| Compound | Symmetry | System | experiment | Method | Result |
|---|---|---|---|---|---|
| Ag2RuBr6 | R-3 | - | - | r²SCAN+rVV10 | net moment 0.22 μB/atom |
| perovskite YTiO3 | Pnma | (121) surface | - | DFT (r2SCAN) | surface energy 1.36 J/m2 |
| lithium magnesium orthosilicate | Pc | - | Li2MgSiO4 (P21/c): volume = 10.51 Å³/atom (diffraction) | r²SCAN+rVV10 | volume 10.1 Å³/atom |
| YSi<sub>3</sub>(101) | I4/mmm | - | - | DFT (r2SCAN) | work function 4.42 eV |
| Ba<sub>7</sub>SrTi<sub>8</sub>O<sub>24</sub> | I4mm | - | - | hybrid DFT (HSE06) | computed band gap with spin-orbit coupling 3.32 eV |
| Mo<sub>8</sub>Ga<sub>41</sub> | R-3 | H interstitial | - | DFT (r2SCAN) | binding energy of one added H atom -0.32 eV; volume that one added H atom takes up 2.8 Å³; change of the cell's net moment with one H atom added 0.00 μB |
| Nb2NiSi2 | C2/m | (20-1) surface, no spin | - | DFT (r2SCAN) | surface energy 2.30 J/m2 |
| CaZn<sub>2</sub>N<sub>2</sub> | P-3m1 | - | - | DFT (r2SCAN) | energy of the cheapest swap of two unlike atoms 3.09 eV |
| Sb<sub>4</sub>S<sub>3</sub> | R-3m | - | - | r²SCAN+D4 | shear modulus 19 GPa; Young's modulus 47 GPa |
| Ca<sub>2</sub>ZnSeS<sub>2</sub> | Cmc2<sub>1</sub> | - | - | hybrid DFT (HSE06) | computed least direct gap 3.23 eV; computed band gap with spin-orbit coupling 3.22 eV; density 3.03 g/cm³; energy above competing phases 177 meV/atom |
| Ca<sub>2</sub>InN | Cmcm | neutral vacant N site, nitrogen-rich environment | - | DFT (r2SCAN) | defect formation energy 1.67 eV |
| Fe<sub>3</sub>Co<sub>7</sub> | P4/mmm | - | - | DFT (r2SCAN) | volume 11.2 Å³/atom |
| perovskite-type DyRh3B | - | - | - | DFT (r2SCAN) | density 11.04 g/cm³; energy above competing phases -52 meV/atom; states at Fermi level 0.60 per eV per atom |
| Bi<sub>3</sub>CuGe<sub>6</sub>O<sub>18</sub> | P1 | - | - | DFT (r2SCAN) | largest atomic moment 0.93 μB; magnetisation 0.06 T |
| CdZn3Se4 | P-43m | - | CdZn3Se4 (alloy, F-43m): band gap = 2.46 eV (film, 15 K, photoluminescence) | r²SCANh | computed least direct gap 2.16 eV; density 5.37 g/cm³; energy above competing phases 14 meV/atom |
| LiMg6ScO8 | P4/mmm | - | - | DFT (r2SCAN) | energy of the cheapest swap of two unlike atoms -0.02 eV |